Calculated properties

Crystal	Symmetry	Case	Theory	Remark	Result	observed
orthorhombic MoB	-	-	DFT (LDA)	-	average DOS within approximately ±0.2 eV of the Fermi level 0.459 states/eV per atom; average Fermi velocity 5.773 10⁵ m/s	-
Mo₃ReSe₈	Imm2	-	PBE+D3(BJ)	-	mean atomic volume 20 Å^3/atom	-
Sn₂Ru₂Th	I4/mmm	-	PET-OMat-S (machine-learned potential)	-	B_0 127 GPa	-
LaRh2Ge2	I4/mmm	-	DFT-PBE	doubtful: it includes the strain energy of another functional's geometry	formation energy per atom -0.8 eV per atom	-
KH₂N	I4̄	at 2 GPa	DFT-r2SCAN	-	mean atomic volume 16 Å^3/atom	KH2N (P21/m) at ambient pressure: volume 13.86 Å³/atom (diffraction)
VWTiN₃	Imm2	-	AM05	-	average DOS within approximately ±0.2 eV of the Fermi level 0.604 states/eV per atom	-
Sn₂In₃Pd₃	R3m	-	PET-OMat-S (machine-learned potential)	without LO-TO splitting	highest optical phonon frequency at Γ 162 cm-1	-
Sb₅GaN₄As₂	P31m	-	DFT-PBEsol	-	mean atomic volume 20 Å^3/atom	-
WRb₂O₄	C2/m	+0.75% (001) biaxial strain	DFT-PBE	-	calculated direct band gap 4.852 eV	-
MoWSi₄	P2	-0.8% (001) biaxial strain	DFT-PBEsol	-	maximum distance from Si to its first-shell neighbors 2.685 Å; strain perpendicular to the (001) plane 0.420 %	-
alpha-Sn	Fd3̄m	-	DFT (LDA)	without LO-TO splitting	highest optical phonon frequency at Γ 196 cm-1	Sn (diamond cubic (alpha-Sn), Fd-3m): highest zone-centre phonon 198 cm⁻¹ (film, 300 K, Raman spectroscopy)
Si₅Ge₄Sn	R3m	-1.6% (0001) biaxial strain	GFN1-xTB (tight binding)	-	average DOS within approximately ±0.2 eV of the Fermi level 0.104 states/eV per atom; E(ε) − E(0) 5.617 meV per atom; mean in-plane stress σ_∥ (positive = tensile) -2.305 GPa	-
TiCdCu₂Te₄	I4̄2m	+0.5% [110] uniaxial strain	DFT-PBE	-	average lateral strain -0.177 %	-
MgS	P63mc	at 12 GPa	RPBE	-	calculated band gap 4.2 eV	-
AuInO	P4/mmm	-	DFT (LDA)	doubtful: the cell is unstable against strain in DFT	elastic constant C11 111.8 GPa; elastic constant C12 136.6 GPa; elastic constant C13 95.22 GPa; elastic constant C33 118.0 GPa; elastic constant C44 -6.91 GPa	-
AlGaPSb	Pm	-	PET-OMAD-S (machine-learned potential)	-	mean atomic volume 24 Å^3/atom	-